formula	symmetry	system	measured	theory	remark	result
Sr6RhSb2	-	film, in (10-10) orientation,, approximately 8 Å thick, indexed in the unit cell of the ordered structure	-	HSE	-	density of electronic states g(E) within roughly 0.2 eV on either side of the Fermi level 0.452 states/eV per atom
rock-salt CrN	-	-	ordered moment = 2.4 μB (for Cr, in the orthorhombic phase below the Néel point, by neutron diffraction)	r²SCAN	not the ground state	density of electronic states g(E) within roughly 0.2 eV on either side of the Fermi level 0.429 states/eV per atom; mean Fermi velocity ⟨vF⟩ 2.340 10⁵ m/s; spin polarization P close to the Fermi level 82.70 %; maximum atom-resolved spin moment 2.870 Bohr magnetons
hexagonal Hf3ZrIn3	#176	(0001) facet, slab thickness = 12.5 Å	-	r2SCAN+SOC	-	density of electronic states g(E) within roughly 0.2 eV on either side of the Fermi level 0.834 states/eV per atom
rhombohedral CaCu2Al	#166	(11-20) facet, slab thickness = 12.6 Å	-	r²SCAN	-	density of electronic states g(E) within roughly 0.2 eV on either side of the Fermi level 0.521 states/eV per atom
trigonal Sc2Ir3Zn	#164	(11-20) facet, slab thickness = 13.3 Å	-	r2SCAN+SOC	-	density of electronic states g(E) within roughly 0.2 eV on either side of the Fermi level 0.500 states/eV per atom
Mn3Co	-	(0001) film, about 8 Å thick, with Ni for the outermost Co	-	r²SCAN	-	density of electronic states g(E) within roughly 0.2 eV on either side of the Fermi level 0.992 states/eV per atom
tetragonal ZrTi2V2N5	#139	(1 1 0) facet, slab thickness = 4.2 Å	-	HSE	-	density of electronic states g(E) within roughly 0.2 eV on either side of the Fermi level 0.329 states/eV per atom
Hf2NiGe2	C2/m	(010) surface, 7.8 Å film	-	GAM	-	density of electronic states g(E) within roughly 0.2 eV on either side of the Fermi level 0.771 states/eV per atom